Simulation summary

hexagonal Ti<sub>3</sub>SnN<sub>2</sub> (P6<sub>3</sub>/mmc, #194)
functional: r2SCAN
shear modulus of elasticity: 101 GPa
modulus of elasticity in tension: 257 GPa

thortveitite-type scandium disilicate
functional: PBE0
high-frequency dielectric constant: 3.14
minimum optical phonon frequency at q = 0: 144 cm-1
wavenumber of the highest vibrational mode at the Brillouin zone center with TO–LO splitting: 1233 cm-1

cubic holmium monosulfide (HoS) (Fm-3m, #225)
functional: linear response in r2SCAN
electron-phonon coupling constant λ: 0.71

Ca2Cu3 (Cmce)
functional: r2SCAN
shear modulus of elasticity: 24 GPa
modulus of elasticity in tension: 63 GPa

orthorhombic ZnSnAsP (I2<sub>1</sub>2<sub>1</sub>2<sub>1</sub>, #24)
functional: HSE06
calculated minimum vertical gap between the valence and conduction bands: 1.14 eV

HfBe2 (P6/mmm)
functional: r2SCAN
bulk modulus: 131 GPa

orthorhombic TcRu<sub>2</sub> (Cmcm, #63)
functional: r2SCAN
formation energy from the elements: -0.1 eV atom⁻¹

monoclinic CuGaSeS (Cc, #9), temperature: 300, bands: hse06, carriers: electrons, doping: 19
functional: AMSET without the carriers' screening of phonons (r2SCAN's bands fitted to HSE06's, with spin-orbit coupling)
Seebeck coefficient calculated with AMSET at 300 K and an electron concentration of 10¹⁹ cm⁻³: -104 uV/K
peak n-type thermoelectric power factor S²σ at 300 K from AMSET: 4.9 μW/(cm K²)
AMSET power factor at 300 K and optimal electron doping along the most favourable axis: 5.0 μW/(cm K²)
n-type power factor anisotropy at 300 K (AMSET, best-axis peak over worst-axis value at the same doping): 1.0
maximum n-type thermoelectric figure of merit at 300 K for an assumed κ<sub>L</sub>: 0.13

tetragonal Mn<sub>4</sub>OF<sub>6</sub> (P4<sub>2</sub>/nmc, #137)
functional: r2SCAN+U
formation energy from the elements: -2.8 eV atom⁻¹

rhombohedral La<sub>8</sub>RhIr<sub>4</sub> (R-3m, #166)
functional: r2SCAN
remark: the magnetic order is undecided
net spin moment: 0.0 Bohr magnetons per atom

rhombohedral YScN<sub>2</sub> (R-3m, #166)
functional: r2SCANh
calculated energy gap: 1.0 eV

tetragonal Ti<sub>4</sub>NbGe<sub>3</sub>(411) surface (I4/mcm, #140)
functional: r2SCAN
workfunction: 3.9 eV

D03 Fe<sub>3</sub>Ga(311) surface
functional: r2SCAN
specific surface energy: 1.9 J/m²

tetragonal Ti<sub>5</sub>Bi<sub>4</sub> (I4/m, #87)
functional: r2SCAN, with independent particles
k (film, λ = 365 nm): 2.21
optical constant n of the film at a wavelength of 365 nm: 2.71

α-manganese molybdate, temperature: 300
functional: Boltzmann equation in PET-OMat, on a structure that the potential relaxed and DFT didn't
remark: without scattering by spins
mean LTC at 300 K (phonon Boltzmann equation, machine-learned force field): 1.41 W m⁻¹ K⁻¹
highest principal lattice thermal conductivity at 300 K from the Peierls–Boltzmann equation with a machine-learned force field: 1.55 W m⁻¹ K⁻¹
Boltzmann-transport lattice thermal conductivity κ<sub>l</sub> along the poorest-conducting direction at 300 K from a machine-learned force field: 1.25 W m⁻¹ K⁻¹
MLIP-based Boltzmann-transport lattice thermal conductivity anisotropy (highest/lowest direction) at 300 K: 1.25
Tr(κ<sub>L</sub>)/3 of the isotope-pure crystal at 300 K from the phonon Boltzmann equation with an ML interatomic potential: 1.42 W m⁻¹ K⁻¹
MLIP lattice thermal conductivity in the a direction at 300 K from the phonon BTE: 1.49 W m⁻¹ K⁻¹

triclinic Li<sub>12</sub>ZnNb<sub>14</sub>O<sub>42</sub> (P1, #1)
functional: r2SCAN
shear modulus of elasticity: 66 GPa
modulus of elasticity in tension: 167 GPa

Tb2CI2 (P-3m1)
functional: optB86b-vdW
remark: 4f moments left out
net spin moment: 0.0 Bohr magnetons per atom

orthorhombic YAlC (Cmcm, #63)
functional: rev-vdW-DF2
mass density: 4.37 g cm⁻³
energy above the convex hull of competing phases: -14 meV/atom
DOS at E<sub>F</sub>: 0.13 per eV per atom

orthorhombic ScInTe<sub>3</sub> (Cmc2<sub>1</sub>, #36)
functional: r2SCAN
formation energy from the elements: -0.9 eV atom⁻¹

monoclinic Sc<sub>3</sub>SbO<sub>7</sub> (P2<sub>1</sub>, #4)
functional: HSE06
formation energy from the elements: -3.0 eV atom⁻¹

monoclinic bismuth disulfide (BiS<sub>2</sub>) (C2/m, #12)
functional: r2SCAN+rVV10
lattice thermal conductivity along the a axis at 300 K from the Boltzmann transport equation with r2SCAN: 1.60 W m⁻¹ K⁻¹
lattice contribution to the thermal conductivity along b at 300 K (Boltzmann transport, r2SCAN meta-GGA): 2.47 W m⁻¹ K⁻¹
phonon thermal conductivity along the c axis at 300 K from r2SCAN Boltzmann transport calculations: 1.11 W m⁻¹ K⁻¹
MFP below which phonons contribute 50% of κ<sub>lat</sub> at 300 K (r²SCAN, BTE): 18.8 nm
directionally averaged lattice thermal conductivity κ<sub>l</sub> at 300 K for a monoisotopic composition (Peierls–Boltzmann equation, r2SCAN): 1.60 W m⁻¹ K⁻¹
4ph scattering rate Γ<sub>4ph</sub> normalised by the total rate for heat-carrying modes at 300 K (BTE with r2SCAN force constants): 13.8 %

SrCoGa4 (Pmma)
functional: PBEsol
bulk modulus: 67 GPa

inverse spinel zinc orthostannate (Imma, #74)
functional: r2SCAN+rVV10
mean atomic volume: 12 Å³/atom

AlLiSe2 (Pna21)
functional: DD-r2SCANH with spin-orbit coupling
calculated energy gap: 4.9 eV
measured: band gap 3.6 eV (powder, optical band gap)